Within MS0, AgMn2InTe4 (space group I-42m) (-0.75% biaxial strain in the (001) plane) is found to have a volume of 31.9 Å3/atom. Within HSE, Ba2TiSnS6 (space group Fm-3m) is found to have a volume of 23.6 Å3/atom. In2Ba3As3P (space group C2, monoclinic) (pressure: 4 GPa) was studied in HISS, where its volume equals 29.2 Å3/atom. Within SevenNet-0 (machine-learned potential), ordered Mg0.5Hg0.5O (space group R-3m, rhombohedral) is found to have a volume of 13.9 Å3/atom. Within SCAN, Cr4N (space group Cmmm, orthorhombic) (pressure: 7.5 GPa) is found to have a volume of 10.0 Å3/atom. Ga2Mg (space group P6/mmm, hexagonal) was studied in vdW-DF3-opt2, where its volume equals 18.5 Å3/atom. When Ga2Mg (P63/mmc) is measured, the volume is 19.01 Å³/atom (diffraction). Within r²SCAN, Mo2CrNa3O6 (space group C2/m, monoclinic) (remark: not the ground state) is found to have a volume of 10.3 Å3/atom. TiP-type ZrAs (space group P63/mmc) was studied in optPBE-vdW, where its volume equals 20.9 Å3/atom. As measured, it has a volume of 20.16 Å³/atom (diffraction). Rb2NaGaI4 (space group P2/m) (at 4 GPa) was studied in mBEEF, where its volume equals 36.0 Å3/atom. CuNiRhZr (space group Pmmm, orthorhombic) ([001] axis strained uniaxially by +3%) was studied in r²SCAN, where its volume equals 14.2 Å3/atom. Within PET-OMAD-S (machine-learned potential), Pt4RuIrSc6 (space group C2/m, monoclinic) is found to have a volume of 16.8 Å3/atom. Within rMS-RPBEl, Al2AuNb (space group P4/mmm, tetragonal) (+1% biaxial strain parallel to (100)) is found to have a volume of 16.3 Å3/atom.